Computed values

Calculations on Co₂Si₂Y (I4/mmm) with DFT-LDA yield a calculated VBM–CBM gap of 0.00 eV.
With MEAM (force field), we obtain for Mn4Fe3Ni (I4/mmm) (remark: without LO-TO splitting) a maximum zone-center phonon frequency (no LO-TO splitting) of 259 cm^-1.
Calculations on CrC (Fm-3m) with WC yield a density of states within about 0.2 eV of the Fermi energy of 1.095 states/eV per atom, an avg. Fermi velocity v_F of 2.810 10⁵ m/s, a spin polarisation of the electronic states near the Fermi level of 37.06 % and a maximum spin magnetic moment on a single atom of 0.653 μ_B.
With MS-B86bl, we obtain for CuAl2AsSe2 (I-4m2) (on the lattice of CuAl2PSe2) a m_h* (harmonic average over directions) of 0.425 m0.
With r2SCAN meta-GGA, we obtain for Be₂NaP₃Zn₂ (R3m) (R3m order with 67% unlike pairs) a m_h* (harmonic average over directions) of 0.327 m0, a median optical transition energy of 4.729 eV and an E_rel (reference: R3̄m ordering, 67% unlike pairs) of -30.57 meV/atom.
Calculations on Ga₂Pd₄ScZn (P4/mmm) (P4/mmm order with 100% unlike pairs) with DFT (PBEsol) yield a calculated VBM–CBM gap of 0.00 eV.
With r2SCAN+D3(BJ), we obtain for C₆H₄F₈N₂O₆ (P1̄) (at 2 GPa) a mean atomic volume of 9.4 Å3/atom. Experimentally, C6H4F8N2O6 (P-1) at ambient pressure has a volume of 11.69 Å³/atom (293 K, diffraction).
With HSE06 hybrid DFT, we obtain for CoNi4 (I4/m) (+4.5% shear strain between [110] and [001]) a calculated VBM–CBM gap of 0.00 eV.